First-principles data

Compound & Symmetry & Case & Method & Result & experimental value \\
\hline
ScAlN2 & R3m & uniaxial strain ε = +1% along [1-100] & r²SCAN & calculated smallest direct gap 3.584 eV & - \\
sphalerite zinc selenide & - & pressure: 1 GPa & GGA-PBEsol & mean lattice thermal conductivity at 300 K 20.95 W/(m K); mean lattice thermal conductivity at 300 K with a single isotope of each element 22.07 W/(m K) & ZnSe (cubic, F-43m) at ambient pressure: thermal conductivity = 18 W/(m K) (single crystal) \\
alpha-diplatinum silicide & - & +0.5% equibiaxial strain in (001) & DFT-LDA & density of states within about 0.2 eV of the Fermi level 0.258 states/eV per atom; mean Fermi velocity 10.14 10⁵ m/s; energy relative to the unstrained cell 0.829 meV/atom; mean in-plane stress, positive in tension 1.730 GPa & - \\
ScAg2In & Fm-3m & - & DFT-LDA & energy of formation -0.40 eV per atom & - \\
antifluorite Rb2S & Fm-3m & at 2 GPa & GGA-PBEsol & static permittivity 5.6 & - \\
zinc-blende boron phosphide & - & pressure: 6 GPa & GW (G₀W₀@PBE) & calculated band gap 1.91 eV & BP (adamantine, F-43m) at ambient pressure: band gap = 2.0 eV (300 K) \\
lime (calcium oxide) & - & pressure: 8 GPa & PET-OMAD-S (machine-learned potential) & bulk modulus 145 GPa & CaO (rock salt, Fm-3m) at ambient pressure: bulk modulus = 112.5 GPa (single crystal, 298 K, adiabatic, ultrasonic pulse) \\
TiSi2C3 & I-4m2 & +3% equibiaxial strain in (001) & HSEsol & calculated smallest direct gap 1.667 eV & - \\
NiAs-type nickel(II) sulfide & - & - & GGA-PBEsol & resistivity from phonons at 300 K (in the basal plane) 52.69 μΩ cm; resistivity from phonons at 300 K (along c) 28.35 μΩ cm; electron-phonon coupling constant λ 0.807; electrons' mean free path at 300 K 3.066 nm & - \\
rock-salt sodium bromide & - & - & GW (G₀W₀@LDA) & calculated smallest direct gap 6.611 eV & band gap = 7.1 eV \\
AlBAs2 & P-4m2 & - & GGA-PBEsol & lowest optical phonon at the zone centre (negative if imaginary) 116.2 cm⁻¹; lattice thermal conductivity along the c axis at 300 K 61.23 W/(m K) & - \\
YGaN2 & P-4m2 & - & r²SCAN & calculated smallest direct gap 2.124 eV & - \\